Calculated properties

At the r²SCAN level, intermetallic Co5RhPt6 [No. 71] shows a resistivity × MFP, worst axis of 16.7 ×10⁻¹⁶ Ω m² and a current spin polarisation P of 64 %.

At the r²SCAN level, Mg5CdO6 [C2/m] shows a single-crystal elastic constant C46 of -17.5 GPa.

At the HSE level, Rb2HgSnTe4 [I-42m] shows a computed smallest direct band-gap energy Eg,dir of 1.58 eV, a bandgap calculated with spin–orbit coupling (SOC) of 0.99 eV and a computed min. direct gap (incl. SOC) of 1.50 eV.

At the r²SCAN level, the lithium titanium oxide Li2Ti2O5 [No. 12] shows a ΔHf of -2.9 eV/atom.

According to r²SCAN, intermetallic LaGa2Al3 [No. 12] has a bulk modulus of 74 GPa.

According to r²SCAN, intermetallic NiAgAu [No. 129] has a nickel electric field gradient (Vzz) of -2.99 ×10²¹ V/m², an asymmetry parameter η of the Ni EFG tensor of 0.00, a magnitude of the Ni quadrupole coupling constant of 11.7 MHz, a highest nuclear quadrupole resonance frequency of nickel of 5.85 MHz, a silver electric field gradient (Vzz) of -0.61 ×10²¹ V/m² and an asymmetry parameter η of the Ag EFG tensor of 0.00.

At the r²SCAN level, intermetallic TiCoRhGa [No. 216] shows a CIE L* of 76, an a* of -2, a b* of -3 and a metric chroma C*ab of 4.

At the r²SCAN level, Pd3Pt2Sn2 [C2/m] shows a computed Eg of 0.0 eV.

According to r²SCAN+rVV10, the lanthanum bismuth telluride La4BiTe3 [No. 166] has a plasma frequency of 3.84 eV, a √⟨v_F²⟩ of 5.86 ×10⁵ m/s, a bulk resistivity × electron mean free path of 20.7 ×10⁻¹⁶ Ω m², a minimum unscreened plasma frequency of 3.48 eV, a largest intraband plasma frequency of 4.01 eV and a ρ0λ along the best axis of 18.9 ×10⁻¹⁶ Ω m².

According to r²SCAN+rVV10, the bismuth fluoride BiF5 [No. 87] has a K/G of 1.43, a longitudinal sound velocity of 3.15 km/s, a sound velocity vT (shear mode) of 1.90 km/s, a Debye-averaged speed of sound of 2.10 km/s, a Debye characteristic temperature of 259 K and a theoretical minimum κL of 0.66 W/(m K).

According to r²SCAN, LaMg11Pt [C2/m] has an ε″ (interband, 3 eV) of 9.6 and an ε″ (interband, 5 eV) of 2.4.

According to r²SCAN+rVV10, intermetallic Ra2MgBi2 [No. 72] has a Bi 6s electron count per atom (filled states) of 1.9, a Bi 6s-band center vs. VBM (occupied states) of -9.84 eV, a Bi 6p electron count per atom (filled states) of 4.9 and a Bi 6p-band center vs. VBM (occupied states) of -1.34 eV.

According to r²SCAN+rVV10, the lithium silver magnesium bromide LiAgMgBr4 [No. 74] has an energy separation ΔE to the next valence band of 0.00 eV.

According to r²SCAN, the copper telluride Cu3Te2 [No. 99] has a real part of the relative permittivity at 633 nm of 7.4 and an imaginary part of the relative permittivity at 633 nm of 2.1.

At the r²SCAN level, Co3(C4O4)2(OH)2 [No. 12] shows an electron effective mass of 12.00 m_e.

According to r²SCAN, Ca2Au3As [Fmmm] has a D(EF) of 0.33 per eV per atom.

At the r²SCAN level, the rhodium germanide RhGe4 [No. 152] shows a volume per atom of 17 Å^3/atom.

At the HSE level, the zirconium oxide ZrO2 [No. 62] shows a computed smallest direct band-gap energy Eg,dir of 5.52 eV and a bandgap calculated with spin–orbit coupling (SOC) of 5.52 eV. When ZrO2 (monoclinic, P21/c) is measured, the smallest direct gap is 5.3 eV (electron energy loss spectroscopy). When ZrO2 (phase not stated) is measured, the band gap is 5.6 eV.

According to r²SCAN, intermetallic Mn2Ir [No. 62] has a D(EF) of 0.65 per eV per atom.

According to r²SCAN+U, Ba4CaCu2V4F28 [No. 5] has a magnetization M of 0.1 Bohr magnetons per atom.

At the r²SCAN level, Y6RhSe3S2 [No. 12] shows a resistivity × MFP, worst axis of 40.0 ×10⁻¹⁶ Ω m².

At the r²SCAN+rVV10 level, TlCe2Se6 [Immm] shows a Se–Se nearest-neighbor distance of 2.36 Å, a distance between the nearest cerium and selenium atoms of 2.93 Å and a distance between the nearest thallium and selenium atoms of 3.40 Å.

According to r²SCAN+rVV10, Cs3Ta2Ni3S8 [C2] has an effective mass of holes in the b direction of 5.8 m_e, an effective mass of holes at an angle of 8° to [101] of 7.7 m_e and a hole effective mass at 22 degrees from the crystallographic c direction of 26 m_e.

According to r²SCAN, intermetallic Mg3ZrAu2 [No. 26] has a mean Bader effective charge QB of Mg of 1.52 e, a mean Bader effective charge QB of Zr of 1.10 e and a mean Bader effective charge QB of Au of -2.84 e.

According to r²SCAN, Ca3MnNi8 [R3m] has a Mn magnetic moment of 4.20 μB.

At the r²SCAN level, the zinc gallium oxide Zn2Ga2O5 [No. 160] shows an O 2p electron count per atom (filled states) of 5.1 and an O 2p-band center vs. VBM (occupied states) of -3.04 eV.

According to r²SCAN, the lithium iridium oxide Li4IrO5 [No. 2] has a ΔHf of -1.7 eV/atom.

According to r²SCAN+rVV10, C15H6F4INO [P21] has an E above hull of 356 meV per atom, an atomization energy per atom of 5.35 eV/atom, a theoretical density of 2.18 g/cm^3 and a ΔEf with SOC of -0.272 eV/atom.

According to r²SCAN, the scandium platinum oxide Sc3PtO [No. 63] has a D(EF) of 0.73 per eV per atom.

According to r²SCAN, the rhodium fluoride RhF3 [No. 15] has an E above hull of 100 meV per atom, an atomization energy per atom of 3.73 eV/atom and a theoretical density of 4.99 g/cm^3.

According to r²SCAN+U, the strontium iron iridium oxide SrFeIrO5 [No. 2] has a shear modulus G of 44.4 GPa, a Young's modulus of elasticity of 115 GPa, a Poisson ratio of 0.29, a theoretical density of 6.59 g/cm^3, a bulk modulus B of 74.1 GPa and an elastic anisotropy (universal index) of 3.3.

At the r²SCAN shifted to the HSE06 gap level, Cs2NaPbF6 [Fm-3m] shows a refractive index n (λ → ∞) of 1.71, an ε∞ of 2.93, an optical constant n at 589 nm of 1.48, a photon energy hν at the 1 per micron onset of direct absorption of 1.54 eV, a computed absorption onset relative to the band gap of 0.27 eV and a photon energy hν at the 10 per micron onset of direct absorption of 1.54 eV.